## rhombohedral SnSiO3 [R32, no. 155]
r²SCAN results
remark: doubtful: the gap is so narrow that the bands may be crossed or inverted
theoretical minimum direct band gap: 0.103 eV

## ordered MoSe0.5S1.5, two-dimensional crystal
LDA results
softest optical mode frequency at q = 0 (negative if unstable): 140.6 cm-1

## monoclinic ordered Ge0.5Si2.5N4 [Pm, no. 6], -3.6% isotropic strain within the (100) plane
PBE0 results
theoretical minimum direct band gap: 6.736 eV

## rhombohedral ordered InTe0.5Se0.5 [R3m, no. 160]
LDA results
remark: without LO-TO splitting
top zone-centre optical mode: 218 cm-1

## β-quartz silica
WC results
remark: doubtful: the result may have an error that comes from the set-up or the analysis
conduction-band effective mass: 1.47 mₑ
lab value: SiO2 (amorphous): electron mass 0.5 m_e (film, tunnelling effective mass, thermally grown thin oxide, Fowler-Nordheim tunnelling)

## monoclinic TiPtPd2Si4 [Pm, no. 6]
GGA-PBE results
DOS within ~0.2 eV of EF: 0.546 states/eV per atom

## hexagonal PbSiC2 [P-6m2, no. 187]
r2SCAN+rVV10 results
remark: doubtful: two programs disagree under rev-vdW-DF2
lattice parameter c: 7.043 angstrom

## Ba2SrTi3O9 [Pmm2]
rigid-ion Morse (force field) results
remark: doubtful
V/N: 12.6 Å3/atom

## 3C-SiC [F-43m]
LDA results
V/N: 10.1 Å3/atom
lab value: volume 10.35 Å³/atom (diffraction)

## K4ZnP2 [R-3m], +4.5% biaxial strain in the (0001) plane
r²SCAN results
theoretical minimum direct band gap: 1.295 eV

## monoclinic Hf2ZrTiO8 [Pm, no. 6]
GGA-PBE results
remark: doubtful
hole effective mass (harmonic mean over directions): 1.513 mₑ

## W2TiVS8 [Cmm2]
PET-OMAD-S (machine-learned potential) results
VRH shear modulus G: 45.01 GPa
E_VRH: 119.7 GPa
νH: 0.329
isotropic aggregate VP: 5.617 km/s
isotropic aggregate VS: 2.834 km/s
Debye characteristic temperature from elastic data: 362.0 K

## tetragonal RhAuPb4 [I422, no. 97], +1.6% [110] uniaxial strain, lateral dimensions fixed
GGA-PBEsol results
DOS within ~0.2 eV of EF: 0.533 states/eV per atom
strain energy per atom: 1.902 meV per atom
uniaxial stress σ (positive in tension): 1.649 GPa

## trigonal Ti3V3Al2C4 [P3m1, no. 156]
PET-OMat-S (machine-learned potential) results
V/N: 11.9 Å3/atom

## rhombohedral ordered In0.75Ga0.25Sb [R3m, no. 160], +2.25% [0001] uniaxial strain, lateral dimensions fixed
GGA-PBE results
average nearest-neighbor distance: 2.831 angstrom
shortest In–X distance (X in the first shell): 2.863 angstrom
maximum first-shell bond length around indium: 2.912 angstrom

## Cd3SnTe4 [P4/mmm]
revPBE results
DOS within ~0.2 eV of EF: 0.256 states/eV per atom

## TiVCo2Si2 [Pmc21], +2.4% uniaxial strain along [001], other dimensions held
GGA-PBE results
average nearest-neighbor distance: 2.371 angstrom
shortest Co–X distance (X in the first shell): 2.252 angstrom
maximum first-shell bond length around cobalt: 2.870 angstrom

## wurtzite boron nitride, +3% isotropic strain within the (0001) plane
PET-MAD-S 1.6 (machine-learned potential) results
V/N: 6.2 Å3/atom
lab value: unstrained BN (F-43m): volume 5.91 Å³/atom (diffraction)

## B20 manganese monogermanide, -0.75% isotropic strain within the (001) plane
GGA-PBE results
DOS within ~0.2 eV of EF: 0.410 states/eV per atom
spin polarization ratio near the Fermi energy: -27.11 %
maximum atom-resolved spin moment: 2.291 Bohr magnetons
lab value: unstrained MnGe (B20, P213): ordered moment 1.81 μB (for Mn, neutron powder diffraction)

## Ti3Te4 [C2/m], +1% biaxial strain in the (001) plane, other dimensions held
PET-OMat-S (machine-learned potential) results
strain energy per atom: 1.674 meV per atom
average in-plane stress (tensile positive): 1.063 GPa

## monoclinic aluminum sulfide [Cc, no. 9]
MACE-MPA-0+D3(BJ) (machine-learned potential) results
V/N: 21.2 Å3/atom

## InBiS2 [P-6m2], at 3 GPa
GGA-PBEsol results
remark: doubtful
DOS within ~0.2 eV of EF: 0.276 states/eV per atom

## orthorhombic ordered AlAs0.5Sb0.5 [Pmm2, no. 25]
SevenNet-0+D3(BJ) (machine-learned potential) results
Debye characteristic temperature from elastic data: 261.8 K

## InAlSb2 [P3m1]
SevenNet-0 (machine-learned potential) results
softest optical mode frequency at q = 0 (negative if unstable): 45.00 cm-1